DFT results

Task: estimate the MS1 result for Hg5MgSeTe5 (P3m1) (-2.25% [1-100] uniaxial strain).
Answer: atomic volume 33.1 Å³/atom

Q: What does HSE06 give for Ba2Au6MgTl5 (Pm)?
A: The electronic density of states near the Fermi level (within about 0.4 eV) is 0.366 states/eV per atom.

Task: estimate the r2SCAN result for CeIrAl4Ga2 (P4/mmm).
Answer: atomic volume 18.3 Å³/atom

Q: What does PBEsol give for Hf5Te4 (I4/m)?
A: The E_form is -0.71 eV per atom.

Task: estimate the BEEF-vdW result for Co2Fe2Mn3 (R3m) (biaxial ε_∥ = -0.5%, (0001) plane).
Answer: computed VBM–CBM gap 0.00 eV

Task: estimate the WC result for AlFe2Ti (P4/mmm) (under biaxial strain of -2.25% in the (100) plane, other dimensions fixed).
Answer: electronic density of states near the Fermi level (within about 0.2 eV) 1.196 states/eV per atom, Fermi-surface average of v_F 2.035 10⁵ m/s and maximum local spin moment 0.000 μB

Task: estimate the r2SCAN result for CuYGeS3 (P2_1/m).
Answer: atomic volume 21.1 Å³/atom

Task: estimate the TASK result for eriochalcite (H4CuO2Cl2) (under an applied pressure of 5 GPa).
Answer: computed VBM–CBM gap 0.96 eV

Q: What does r2SCAN give for ordered Ba0.5Sr0.5LiSF (P4mm)?
A: The computed VBM–CBM gap is 4.05 eV.

Task: estimate the PBEsol result for TaMoSi2C4 (P3m1) (at 4 GPa).
Answer: electronic density of states near the Fermi level (within about 0.2 eV) 0.388 states/eV per atom

Q: What does PBEsol+SOC give for Ir4MnLa2As3 (P-4m2) (remark: not the ground state)?
A: The electronic density of states near the Fermi level (within about 0.2 eV) is 0.559 states/eV per atom, the maximum local spin moment is 2.256 μB and the maximum on-site orbital magnetic moment (absolute value) is 0.058 μB.

Task: estimate the MN12-SX result for Al2MgSiO6 (R-3).
Answer: computed direct band gap 8.239 eV and directionally averaged hole effective mass (harmonic mean) 1.886 m_e

Q: What does WC give for HfSe2 (P6_3/mmc) (remark: doubtful: it includes the strain energy of another functional's geometry)?
A: The relative total energy (Pnma phase taken as zero) is -6.35 meV/atom.

Q: What does r2SCAN give for NbSe (P-6m2) (at the lattice parameters of NbS)?
A: The computed VBM–CBM gap is 0.00 eV.

Q: What does HSE06+D3(BJ) give for ordered Hf0.25Zr0.25Ti0.5SSe (C2/m) (under an applied pressure of 1 GPa)?
A: The atomic volume is 20.4 Å³/atom.

Task: estimate the PBEsol result for CuAlCo5 (I4mm).
Answer: theoretical density 8.412 g/cm3, average nearest-neighbor distance 2.424 Å, a-axis lattice constant 2.562 Å, c lattice constant 23.16 Å and average nearest-neighbor distance at the 12-coordinate Al site 2.504 Å

Q: What does HSE06 give for SnPbTe2 (Amm2)?
A: The computed direct band gap is 1.076 eV.

Q: What does PBEsol+SOC give for Ag2NiFe (P4mm) (at the lattice parameters of FeNiCu2)?
A: The computed VBM–CBM gap is 0.00 eV.

Task: estimate the HSE06 result for Ni2La3S6 (I4/mmm) (biaxial ε_∥ = -1.2%, (001) plane).
Answer: atomic volume 21.6 Å³/atom

Q: What does BEEF-vdW give for Hf2Co3Ge (P63/mmc)?
A: The electronic density of states near the Fermi level (within about 0.4 eV) is 0.879 states/eV per atom.

Q: What does rVV10 give for ordered Ga0.875Al0.125Te (P3m1)?
A: The G_VRH is 14.95 GPa, the aggregate Young's modulus Y (VRH) is 37.69 GPa, the single-crystal elastic constant C11 is 66.29 GPa, the single-crystal elastic constant C12 is 19.65 GPa, the single-crystal elastic constant C13 is 11.47 GPa and the single-crystal elastic constant C33 is 33.60 GPa.

Task: estimate the PBEsol result for KLiIrCl6 (P312).
Answer: computed VBM–CBM gap 0.00 eV

Task: estimate the rev-vdW-DF2 result for WAg3 (Pm-3m).
Answer: computed VBM–CBM gap 0.00 eV

Q: What does HSE06 give for ordered Ga0.4Al0.6P0.2As0.8 (Imm2)?
A: The computed VBM–CBM gap is 2.08 eV.

Q: What does r2SCAN give for PtZnRh6 (Cmmm)?
A: The atomic volume is 13.9 Å³/atom.

Task: estimate the rVV10 result for C2N2S2Se (Pnma) (under an applied pressure of 0.5 GPa).
Answer: atomic volume 18.6 Å³/atom
Experiment gives C2N2S2Se (Pnma) at ambient pressure a volume of 20.37 Å³/atom (diffraction).

Q: What does PBEsol give for Mo4Ta2C3 (C2/m) (C2/m-ordered, unlike-pair fraction 44%)?
A: The atomic volume is 12.7 Å³/atom.

Q: What does PBEsol give for AgNiI4 (C2)?
A: The atomic volume is 33.5 Å³/atom.

Q: What does PBEsol give for CrNiSi (Pnma) (spins up-up-down-down)?
A: The a-axis lattice constant is 5.668 Å, the cell length b is 3.543 Å, the c lattice constant is 6.827 Å, the theoretical density is 6.724 g/cm3 and the average nearest-neighbor distance is 2.294 Å.
Experimentally, CrNiSi (Pnma) has a = 5.667, b = 3.613, c = 6.887 Å (powder, Guinier X-ray diffraction, on the paper's own axes).

Q: What does DD-RSH-CAM give for ecandrewsite (TiZnO3) (+0.5% [0001] uniaxial strain)?
A: The computed direct band gap is 6.012 eV.
As measured, unstrained TiZnO3 (R-3) has a band gap of 3.06 eV.

Q: What does r2SCAN+D3(BJ) give for Te2PtS6 (C2/m) (uniaxial strain ∥ [010]: +1.5%, transverse dimensions constant)?
A: The computed VBM–CBM gap is 0.71 eV.

Task: estimate the r2SCAN result for MnNiSb2 (P-3m1) (remark: not the ground state).
Answer: computed VBM–CBM gap 0.00 eV